MgSc2S4 [Fd-3m], started as I-42d; HSE06; theoretical smallest direct gap: 2.622 eV [experiment: band gap = 3.0 eV (powder, 300 K, optical)]
spinel LiTi₂O₄ [Fd-3m, no. 227], +1.5% equibiaxial strain in (001); PET-MAD-S 1.6 (machine-learned potential); V/N: 10.6 Å^3/atom [experiment: unstrained LiTi2O4 (Fd-3m): volume = 10.55 Å³/atom (diffraction)]
cubic iron(II,III) sulfide [Fd-3m, no. 227]; LDA; net magnetization: 0.23 μB per atom
hexagonal ordered AlSe₀.₅S₀.₅ [P-6m2, no. 187], P-6m2 ordering, 0% unlike pairs; MACE-MPA-0 (machine-learned potential) (remark: doubtful: it includes the strain energy of another functional's geometry); relative energy taking the P-6m2 atomic ordering with 33% unlike-species pairs as zero: -6.045 meV/atom
kyawthuite (BiSbO4) [C2/c], +1% biaxial strain in the (001) plane; PBEsol (remark: without LO-TO splitting); highest-frequency Γ mode without LO–TO splitting: 734 1/cm [experiment: unstrained BiSbO4 (C2/c): highest zone-centre phonon = 783 cm⁻¹ (powder, Raman)]
monoclinic Ta₄Nb₂N₃ [Cm, no. 8], -1% equibiaxial strain in (001); r2SCAN; V/N: 13.2 Å^3/atom
tetragonal ordered Si₀.₅Ge₀.₅ [I-4m2, no. 119]; PBEsol; volumetric mass density: 5.032 g cm⁻³; ⟨d_NN⟩: 2.558 Å; unit-cell edge length a: 4.930 Å; unit cell dimension c: 2.735 Å; average distance from the Si site to its 6 nearest neighbors: 2.617 Å
TiO2-II [Pbcn], +1.6% uniaxial strain along [001]; GFN1-xTB (tight binding); V/N: 9.2 Å^3/atom [experiment: unstrained TiO2 (P42/mnm): volume = 10.39 Å³/atom (diffraction)]
orthorhombic SnGe₂N₄ [Imma, no. 74], +1.5% equibiaxial strain in (001); PBE; elastic strain energy: 4.793 meV/atom; avg. in-plane stress (+ = tension): 4.542 GPa
InBNAs [P3m1]; LAK (remark: doubtful: it includes the strain energy of another functional's geometry); ΔH_f: 0.56 eV per atom
orthorhombic Zr₃Ag₃Zn₂ [Pmm2, no. 25]; PBEsol; electronic density of states near the Fermi level (within about 0.2 eV): 0.561 states/eV per atom
tetragonal sodium antimonite [P4mm, no. 99], -1% equibiaxial strain in (110); PBEsol (remark: doubtful); V/N: 14.6 Å^3/atom